Simulation summary

According to r2SCAN+rVV10, a neutral silicon interstitial in Si5C3 (I-42m) (C-rich limit, 32-atom supercell) has a formation energy of 5.5 eV. At the PBEsol+DMFT level, the (001) surface of FePt2 (I4/mmm) (11.3 Å film) shows a largest lasting moment of a d shell in the paramagnet of 2.692 μB and a largest instantaneous moment of a d shell of 2.895 μB. According to HISS, the (11-20) surface plane of TlY2RbS4 (P-6m2) (slab thickness = 4.0 Å) has an ionization energy of 6.2 eV. According to HSE06, Cu substituting for Zn in Rh2ZnSn4 (R-3m) (1 in 4) has a density of states within about 0.4 eV of the Fermi level of 0.331 states/eV per atom. According to PBEsol, the (0001) surface plane of Ni9PtMn2 (P-3m1) (slab thickness = 18.4 Å) has a surface energy of 2.4 J/m2. According to r2SCAN+SOC, Pt2Sc2Ba (I4/mmm) has a density of states within about 0.4 eV of the Fermi level of 0.733 states/eV per atom. At the r2SCAN level, In2Ir (Fm-3m) shows a Poisson's ratio (Hill average) of 0.363, a longitudinal speed of sound in a polycrystal of 3.918 km/s, a transverse speed of sound in a polycrystal of 1.815 km/s and an elastic Debye temperature of 219.3 K. According to HSE06, the (10-11) surface plane of hexagonal germanium dioxide (slab thickness = 6.9 Å) has an electron affinity of 5.4 eV. According to MACE-MPA-0 (machine-learned potential), the (110) surface plane of Rh5Fe4Mg (P4/mmm) (slab thickness = 6.3 Å) has a surface energy of 1.7 J/m2. According to HISS, the (010) surface of YGe2NbO6 (Amm2) (12.4 Å film) has an electron affinity of 2.9 eV. According to PBEsol, the (110) surface plane of CuNiLaCa (Amm2) (slab thickness = 7.1 Å) has a work function of 3.1 eV. At the r2SCAN level, the (100) surface plane of AuRh2La2 (P4/mbm) (slab thickness = 11.1 Å) shows a density of states within about 0.2 eV of the Fermi level of 0.446 states/eV per atom. At the PBEsol level, the (100) surface plane of ZnLi2SiS4 (I-4) (slab thickness = 11.1 Å) shows an electron affinity of 3.5 eV. According to PBEsol, substitutional tellurium on the copper site in low-temperature orthorhombic lanthanum cuprate (sublattice concentration 1/4) has a substitution energy of 2.3 eV. At the r2SCAN+D3(BJ) level, ZrHfIBr3Cl2 (P1) shows a volume of 31 Å³/atom. According to r2SCAN+D3(BJ), substitutional iodine on the selenium site (site 6 of 6) in TiHfSSe3 (P3m1) (sublattice concentration 1/18) has a density of states within about 0.4 eV of the Fermi level of 0.341 states/eV per atom. At the HSE06 level, a neutral zinc monovacancy (site 2 of 3) in Zn4PtBa (Pmma) (supercell size: 24 atoms, reference: pure elements) (remark: doubtful: it includes the strain energy of another functional's geometry) shows a formation energy of 0.6 eV. At the MACE-MPA-0 (machine-learned potential) level, Al5Cu4Rh (P4/m) shows a volume of 13 Å³/atom. According to TM, Pt3Rh4Fe2 (C2/m) (remark: not the ground state) has a net magnetic moment of 0.8 μB/atom. At the RS-DDH level, ordered In0.25Ga0.75N (R3m) shows a computed widest gap near the Fermi level of 1.653 eV and a computed gap between filled and empty levels of 1.653 eV. Experiment gives In0.25Ga0.75N (alloy, P63mc) a band gap of 2.55 eV (film, 105 nm, 295 K, optical transmission). According to BEEF-vdW, CuThAsO (P4/nmm) has a density of states within about 0.4 eV of the Fermi level of 0.061 states/eV per atom. At the r2SCAN+rVV10 level, In3Y6O2 (I4/mmm) shows a density of states within about 0.4 eV of the Fermi level of 0.468 states/eV per atom. According to PBEsol, the (010) surface plane of CuAuCs2Se2 (C2/m) (slab thickness = 10.8 Å) has an electron affinity of 1.2 eV. According to r2SCAN, a neutral zinc monovacancy (site 1 of 3) in Zn3Ba4Ge (Pmm2) (supercell size: 32 atoms, reference: pure elements) has a formation energy of 0.8 eV. According to r2SCAN, substitutional boron on the carbon site in ZrMn2CSi (Cmcm) (sublattice concentration 1/6) has a density of states within about 0.4 eV of the Fermi level of 0.524 states/eV per atom, a spin polarisation near the Fermi level of 5.77 %, a net spin moment of the cell of 18.85 μB and a largest spin moment on one atom of 1.666 μB. At the PET-OMat-S (machine-learned potential) level, Rh2LaB2N (I4/mmm) shows a bulk modulus of 193 GPa. According to MACE-MPA-0 (machine-learned potential), a neutral tin antisite on the cadmium site (site 2 of 2) in SnCd3Se4 (P4/mmm) (supercell size: 32 atoms, reference: pure elements) has a formation energy of 0.1 eV. At the PBEsol level, the (100) surface of HfRuNiSi2 (I-4m2) (3.8 Å film) shows a surface energy of 2.2 J/m2. According to HSEsol, the (11-20) surface plane of Ni2PtCo3 (P3m1) (slab thickness = 7.7 Å) (remark: doubtful: the run may have ended in a false, metastable or unconverged electronic or spin state) has a density of states within about 0.2 eV of the Fermi level of 0.223 states/eV per atom and a spin polarisation near the Fermi level of 12.25 %. At the r2SCAN level, Hf substituting for Mo in A15 Mo3Si (Pm-3n) (4.17% Hf) shows a lattice constant a of 4.900 Å, a mean distance from the doped site to its 14 nearest neighbours of 2.868 Å and a change in volume per atom of 0.942 %. According to HSE06, the (11-20) surface of Ti4GaAlN2 (P-6m2) (4.5 Å film) has a computed band gap of 0.0 eV. According to MACE-MPA-0 (machine-learned potential), a neutral magnesium interstitial in In3VMg2S8 (R-3m) (supercell size: 28 atoms, reference: pure elements) has a formation energy of -0.8 eV.